DFT results

- Sb3AsO6 (P21): HSE06 E_form -1.24 eV per atom
- Ti2InN MAX phase: r2SCAN E_form -1.21 eV per atom
- YTa2O5N (Pna21, no. 33): r2SCAN E_form -3.06 eV per atom
- CaPtSn2O6 (Cmmm, no. 65): r2SCAN E_form -1.90 eV per atom
- orthorhombic CaGeO3 perovskite: r2SCAN E_form -2.47 eV per atom [measured: CaGeO3 (P-1): formation enthalpy = -2.66 eV/atom (298 K, thermochemical tables)]
- Co5Te8 (P-3m1, no. 164): r2SCAN E_form -0.14 eV per atom
- Li2Pd3B (P4132, no. 213): r2SCAN E_form -0.45 eV per atom
- Mg6Rh3Sn (P4/mmm, no. 123): PBEsol E_form -0.35 eV per atom
- CaP4 (P21/c): r2SCAN E_form -0.60 eV per atom
- CuW2O6 (R32, no. 155): r2SCAN E_form -1.94 eV per atom
- K2YO2 (P-3m1, no. 164): r2SCAN E_form -2.29 eV per atom
- NaPa3O8 (Pm-3m): HSE06 E_form -3.59 eV per atom
- Fe3O2(O2)3 (R-3m, no. 166): r2SCAN E_form -0.86 eV per atom
- NaSmW2O8 (I-4, no. 82): r2SCAN E_form -2.74 eV per atom
- KZnH3 (Pnma, no. 62): r2SCAN E_form -0.23 eV per atom
- Al2Ge2O7 (P2/m, no. 10): r2SCAN E_form -2.48 eV per atom